Simulation summary

Crystal, Symmetry, Case, Method, Remark, Result, expt.
IrIn₂, No. 225, "(110)-oriented surface, t_film = 8.9 Å", r2SCAN, -, mean distance to the nearest neighbour 2.697 Å; distance between the film's outermost nuclei 6.754 Å; shortest distance between two atoms 2.676 Å, -
SrPt₂CuGa, No. 119, "(100)-oriented surface, t_film = 6.3 Å", HSE06, -, theoretical band gap 0.00 eV, -
NiAgCu₂, No. 160, -, EAM (force field), -, bulk modulus 117 GPa, -
CsNdS2, R-3m, -, PBEsol, -, lattice constant a 4.163 Å; lattice constant c 23.73 Å; density 4.772 g/cm³; mean distance to the nearest neighbour 2.975 Å; shortest distance between two atoms 2.811 Å, "a = 4.19, c = 23.926 Å"
MgHfBi, No. 139, "Cd at the Mg position, 25% Cd-doped", HISS, -, density of states within about 0.4 eV of the Fermi level 0.336 states/eV per atom, -
MgZrCu₄, No. 216, "neutral Mg vacancy defect, 24-atom supercell, elemental reference states", HSE06, doubtful: it includes the strain energy of another functional's geometry, formation energy 1.61 eV, -
RbSn₂Cl₅, No. 140, -, PBEsol, -, elastic constant C13 8.60 GPa; elastic constant C33 17.77 GPa; elastic constant C44 9.13 GPa; Poisson's ratio (Hill average) 0.238, -
P₂WO₈, No. 2, "H at the O position (site 4 of 6), 1/32 substitution", optB88-vdW, "doubtful: differences from other cells or methods may come from unequal k-meshes, smearings or other settings", largest spin moment on one atom 0.049 μB, -
Ti3Ga2N, P4132, "neutral Ti vacancy, 24-atom cell", PBEsol, -, density of states within about 0.4 eV of the Fermi level 0.663 states/eV per atom, -
Ag4Cd2Ge2SeSTe6, Pm, -, r2SCAN, -, density 5.755 g/cm³; mean distance to the nearest neighbour 2.565 Å; lattice constant a 7.611 Å; lattice constant b 8.886 Å; lattice constant c 7.643 Å; β of the conventional cell 110.5 °, -
ordered Mg₀.₂Zn₀.₈Zr, No. 123, -, LDA, -, density of states within about 0.2 eV of the Fermi level 0.421 states/eV per atom, -
Zr₄TaN₄, No. 87, "neutral Ta vacancy defect, calculated in a cell of 36 atoms", LDA, -, density of states within about 0.4 eV of the Fermi level 0.330 states/eV per atom, -
RbIn₄, No. 139, "neutral In on the Rb site, calculated in a cell of 25 atoms", HSE06, -, density of states within about 0.4 eV of the Fermi level 0.316 states/eV per atom, -
Hf₃ScZn₂Al₆, No. 160, -, HSE06, doubtful: it includes the strain energy of another functional's geometry, energy of mixing from Sc2ZnAl3 and Hf2ZnAl3 in the R-3m structure 11.32 meV/atom, -
Ge2Mg2S3Te, Cm, -, PET-MAD-S 1.6 (machine-learned potential), -, formation energy -0.79 eV/atom, -
CaCu2AlS4, I-42m, "neutral S-on-Al antisite, 32-atom cell, from the pure elements", PBEsol, -, formation energy 4.17 eV, -